Simulation summary

## Mg<sub>3</sub>ZnTe<sub>4</sub> [I-42m], temperature: 900, bands: hse06, carriers: holes, doping: 19
strained cells' stresses (r2SCAN) results
longitudinal modulus, as AMSET was given it: 61 GPa

## YRh<sub>2</sub>Si(10-11) surface [P6<sub>3</sub>/mmc]
DFT (r2SCAN) results
surface energy: 1.96 J/m²

## CrB-type vanadium monoboride
DFT (r2SCAN) results
phonon-limited resistivity at 300 K along the best direction in r2SCAN, with any correction for spin-orbit coupling: 8.84 μΩ cm

## Na3MgHP2O8 [P-1]
r2SCAN+rVV10 results
formation energy: -2.47 eV per atom

## LaVN<sub>3</sub> [C2/m]
DFT (r2SCAN) results
density: 5.76 g/cm³
energy above competing phases: 144 meV/atom
cohesive energy: 5.76 eV/atom

## CsHg<sub>2</sub>Br<sub>5</sub> [P2<sub>1</sub>/m]
G0W0 with spin-orbit coupling results
calculated band gap: 3.83 eV

## Ag<sub>2</sub>InGaTe<sub>4</sub> [I-4]
DFT (r2SCAN) results
calculated band gap: 0.65 eV
experiment: AgGa0.5In0.5Te2 (alloy, I-42d): band gap = 1.12 eV (film, 295 K, optical absorption edge)

## L12 Zr<sub>3</sub>In
revTPSS results
formation energy: -0.31 eV per atom